DFT results

Calculations on CaNSr [C2/m, monoclinic] with r²SCAN yield a plasma energy of 2.7 eV, a root mean square Fermi speed of 0.51 ×10⁶ m/s, a coupling weighted logarithmic mean phonon energy of 23 meV, a coupling weighted root mean square phonon energy of 31 meV, a lambda times mean square phonon energy of 83 meV² and a phonon energy below which half of lambda lies of 25 meV. Calculations on Fe2CoGe [F-43m] with PBEsol yield a plasma energy (carriers by spin, majority) of 4.4 eV, a states at Fermi level (carriers by spin, majority) of 0.30 per eV per atom, an electron phonon coupling lambda (carriers by spin, majority) of 0.26, a transport electron phonon coupling (carriers by spin, majority) of 0.27, a plasma energy (carriers by spin, minority) of 1.1 eV and a states at Fermi level (carriers by spin, minority) of 0.10 per eV per atom. Calculations on CoPPd [P4/nmm, tetragonal] with r²SCAN yield a plasma energy (a) of 2.5 eV and a plasma energy (c) of 2.6 eV. Calculations on AgLaSb2 [P4/nmm, tetragonal] with PBEsol with spin–orbit coupling yield a plasma energy of 4.0 eV, a root mean square Fermi speed of 0.68 ×10⁶ m/s, a states of both spins at Fermi level of 0.34 per eV per atom, a transport electron phonon coupling of 0.47, a phonon energy below which half of the transport coupling lies of 12 meV and a phonon energy below which half of the resistivity at 77 K lies of 11 meV. Measurements on AgLaSb2 (P4/nmm) find a plasma energy of 5.01 eV (single crystal, in the basal plane, 295 K, reflectivity).